Simulation summary

| Formula | Symmetry | System | measured | Theory | Remark | Result |
|---|---|---|---|---|---|---|
| Sr2HfTiO6 | P4/mmm | -1% uniaxial strain along [100] | - | DFT-PBEsol | - | E(ε) − E(0) 1.108 meV per atom; σ (uniaxial, tension positive) -2.645 GPa |
| RuPdGe2 | Pmn21 | -0.75% biaxial strain in the (100) plane | - | DFT-PBE | - | mean atomic volume 16 Å^3/atom |
| orthorhombic Ga₂AlAsSb₂ | Imm2, No. 44 | +4.5% shear deformation between [001] and [100] | - | GW (G0W0 from PBE) | doubtful: the gap is so narrow that the bands may be crossed or inverted | calculated energy band gap 0.1 eV |
| cinnabar-type HgSe | P3221 | -1% biaxial strain in the (0001) plane | unstrained HgSe (F-43m): volume 28.15 Å³/atom (diffraction) | SevenNet-l3i5+D3(BJ) (machine-learned potential) | - | mean atomic volume 26 Å^3/atom |